crystal	space group	case	functional	remark	result	experimental value
rock-salt LaSb	Fm-3m	interstitial H	r2SCAN+rVV10	-	binding energy for single-H insertion -0.75 eV; change in cell volume induced by one extra hydrogen atom -0.9 Å3; change in total magnetization of the cell upon insertion of one H atom 0.00 μB	-
Hg8Cd7NbTe8Se8	P1	-	r2SCAN+rVV10	-	E_f -0.3 eV per atom	-
CuGaSnS4	#82	-	r2SCAN+rVV10	-	ρ_calc 4.19 g cm⁻³; decomposition energy ΔEd (compound minus competing phases) 39 meV/atom; cohesive energy Ec 3.87 eV per atom	-
VWSe4	#187	-	r2SCAN+rVV10	the magnetic order is undecided	net magnetic moment μ 0.2 μB/atom	-
barium manganate(V)	#166	-	HSE06	-	computed Eg 3.6 eV	-
Ag4Zn7In4SbTe16	#82	-	HSEsol	-	computed Eg 0.0 eV	-
cadmium pyroarsenate	#15	-	r2SCAN	-	modulus of rigidity (G) 33 GPa; tensile modulus 90 GPa	-
antifluorite dimagnesium carbide	-	-	HISS	-	computed Eg (HISS) 1.74 eV; computed Eg^dir − Eg (HISS) 1.12 eV	-
Fe5GeB2	#140	(001) surface	RPBE	on (001), next to Fe	activation barrier Ea for dissociating gaseous H2O on the surface, calculated with the RPBE functional 0.76 eV; RPBE energy of the H2O dissociation transition state relative to the gas-phase molecule and clean surface 0.76 eV; final-state energy EFS for H2O dissociation (adjacent fragments, RPBE) 0.09 eV	-
SrZnBi2	#139	-	r2SCAN+rVV10	-	B0 39 GPa	-
orthorhombic ZnSiN2	Pna21	-	HSE06+D3	-	computed direct band gap 5.35 eV; ρ_calc 5.02 g cm⁻³	-
Co8Pd	#139	-	r2SCAN	-	computed Eg 0.0 eV	-
La2Bi4O9	#14	-	r2SCAN, of the electrons alone, at long wavelengths	-	refr. index 2.218; double refraction 0.084	-
ZrGaGe	#141	(112) surface	r2SCAN	-	surface energy 1.2 J/m^2	-
NbBe3	#166	-	r2SCAN	-	E_f -0.3 eV per atom	-
Sm2Rh2Cu	Immm	-	r2SCAN+rVV10	-	E_f -0.6 eV per atom	-
magnesium zirconate	#148	(0001) surface, slab: large	the study of adsorption in HSE06 (starting from r2SCAN's structures)	-	fluorine adsorption energy calculated with the HSE06 hybrid functional 2.02 eV	-
ThCr2Si2-type LaIr2Si2	-	-	r2SCAN	-	RMS Fermi velocity vF,rms 6.17 10⁵ m/s; Drude plasma frequency for E ∥ a 3.32 eV; plasma frequency along the b axis 3.32 eV; Drude plasma frequency for E ∥ c 5.30 eV	-
AuSb3	R-3m	-	r2SCAN+rVV10	-	net magnetic moment μ 0.0 μB/atom	-
Cd4ZnS5	#160	-	G0W0 with spin-orbit coupling	-	computed Eg 2.5 eV	-
Zr2CoAl3	#166	-	r2SCAN	-	E_f -0.5 eV per atom	-
magnesium hexafluorozirconate	#225	-	r2SCAN+U, scaled to measurement	-	r2SCAN+U-derived photon energy of Mn(II) emission 2.09 eV	-
CdGaPS	#160	(11-20) surface	r2SCAN	-	IP 5.8 eV	-
W3Be2B2	Immm	(001) surface	the study of adsorption in HSE06+D4 (starting from r2SCAN's structures)	on one of two sides that nearly tie	HSE06+D4 adsorption energy of hydrogen -0.69 eV	-
BaPdIn6	#123	-	r2SCAN	-	ρ_calc 7.28 g cm⁻³; decomposition energy ΔEd (compound minus competing phases) 12 meV/atom; cohesive energy Ec 3.06 eV per atom; Fermi-level density of states 0.30 per eV per atom	-
TiNbB4	#191	-	r2SCAN+rVV10	-	modulus of rigidity (G) 252 GPa; tensile modulus 582 GPa	-
digadolinium carbide	#166	-	vdW-DF-cx	-	net magnetic moment μ 5.1 μB/atom	saturation moment per atom = 5.2 μB (anti-CdCl2-type layered rhombohedral, single crystal, 2 K, vibrating sample magnetometry)
Fe3Ge	Pm-3m	(111) surface	the study of adsorption in BEEF-vdW (on RPBE's structures)	-	σ_BEEF-vdW(ΔE_ads(H)) 0.07 eV; σ_BEEF-vdW(ΔE_ads(O)) 0.20 eV; BEEF-vdW ensemble standard deviation of E_ads(H) − E_ads(O) 0.19 eV	-
Cu2InBS4	#121	-	r2SCAN	-	Eb (hydrogenic donor) 25.3 meV; effective Bohr radius of a hydrogenic donor 25.7 Å; static relative permittivity εr screening a point charge 11.0	-
CdI2-type titanium ditelluride	-	-	r2SCAN+D4	-	E_f -0.8 eV per atom	formation enthalpy = -50.9 kcal/mol, or -0.736 eV/atom
CuGe3S8F48	#12	-	HSE06	-	computed Eg 1.6 eV	-
C6H4B2O4	#61	-	r2SCAN+rVV10	-	modulus of rigidity (G) 6 GPa; tensile modulus 16 GPa	-